DFT results

tetragonal CaTi2Ir2 in I4/mmm by DFT-PBEsol -> single-crystal elastic constant C33 220.3 GPa, single-crystal elastic constant C44 37.66 GPa, Voigt-Reuss-Hill Poisson ratio ν_VRH 0.380, polycrystalline longitudinal sound velocity 4.526 km s⁻¹, polycrystalline transverse sound velocity 1.992 km s⁻¹, Debye characteristic temperature from elastic data 250.9 K
orthorhombic GeCu2O4 in Fddd, +2% biaxial strain in the (110) plane by DFT-PBEsol (remark: doubtful: it relaxed to a cell whose proportions differ from the given one's by over 8%) -> magnetic moment 0.00 μB per atom
monoclinic Ir2PtCuAl2 in C2 by PET-OMat-S (machine-learned potential) -> volume 14.2 Å³ per atom
Al5InSbAs5 in Cm by DFT-PBEsol -> volume 25.3 Å³ per atom
TaNbSb2 in Pmm2 by DFT-r2SCAN (remark: without LO-TO splitting) -> highest phonon wavenumber at q = 0 (without LO–TO splitting) 233 cm^-1
trigonal Ga2AlN3 in P3m1, +3% uniaxial strain along [0001] by DFT-r2SCAN -> mean transverse strain ε_trans -0.450 %
monoclinic Ca3WO6 (tricalcium tungstate) in C2/m, +3% uniaxial strain along [100] by N12-SX -> calculated Eg 4.74 eV; vs expt.: unstrained Ca3WO6 (P21/c): band gap = 3.6 eV (powder, diffuse reflectance)
GeAl2ZrO6 in P-3m1 by DFT-PBEsol (remark: without LO-TO splitting) -> highest phonon wavenumber at q = 0 (without LO–TO splitting) 786 cm^-1
LiLaTe2 in R-3m by DFT-PBEsol -> conduction-band effective mass 0.38 m_0
tetragonal SrSnC in P4/nmm, on the lattice of SrSnN by rVV10 -> N(E) within ~0.2 eV of EF 0.376 states/eV per atom
Mn3WV8 in P-4m2 by AM05 -> calculated Eg 0.00 eV
α-nitrogen in Pa-3, at 3 GPa by MACE-MPA-0+D3(BJ) (machine-learned potential) (remark: doubtful: the result may have an error that comes from the set-up or the analysis) -> lowest zone-center optical phonon frequency (negative if imaginary) 61.23 cm^-1
monoclinic Ag3In2GaTe6 in C2 by AM05 (remark: doubtful: it includes the strain energy of another functional's geometry) -> AgGaTe2–AgInTe2 mixing energy (P-4m2 endmembers as reference) -0.519 meV per atom
trigonal MgCdHg4Te6 in P3m1, +1% biaxial strain in the (0001) plane by DFT-HSE06 -> calculated Eg 0.39 eV
tetragonal BeCN2 in I-42d by DFT-PBEsol -> volume 9.3 Å³ per atom
tetragonal Ti2AgCu in P4mm by DFT-r2SCAN -> N(E) within ~0.2 eV of EF 0.562 states/eV per atom, average vF 3.779 10⁵ m/s, Drude plasma energy ħω_p averaged over directions 3.930 eV, intraband plasma energy for polarisation parallel to the basal plane 4.243 eV, c-axis unscreened plasma energy 3.211 eV, directionally averaged resistivity–mean free path product 12.99 10⁻¹⁶ Ω m²
TaMo2Mn in Immm by WC -> calculated Eg 0.00 eV
BaAu2SnSe4 in I222 by DFT-r2SCAN -> calculated minimum direct energy gap 1.036 eV
Rb2LiAsF6 in Fm-3m by r2SCAN+D3(BJ)-ATM (remark: without LO-TO splitting) -> highest phonon wavenumber at q = 0 (without LO–TO splitting) 473 cm^-1
trigonal NaLiCdO2 in P3m1, +1.5% biaxial strain in the (11-20) plane by MACE-MPA-0 (machine-learned potential) -> E_strained − E_unstrained 1.955 meV per atom, mean in-plane normal stress in the tension-positive convention 1.550 GPa
cubic antiperovskite Ni3MgC by DFT-HSE06 (remark: doubtful: the cells may be in different spin or electronic states, so their differences needn't come from the stated change) -> N(E) within ~0.4 eV of EF 0.573 states/eV per atom
orthorhombic BePbS2 in Pmc21 by DFT-r2SCAN -> conduction-band effective mass 0.56 m_0
orthorhombic InB6P7 in Imm2 by DFT-r2SCAN -> formation enthalpy -0.27 eV per atom
orthorhombic CsPSSe2 in Immm by B3PW91 -> volume 37.0 Å³ per atom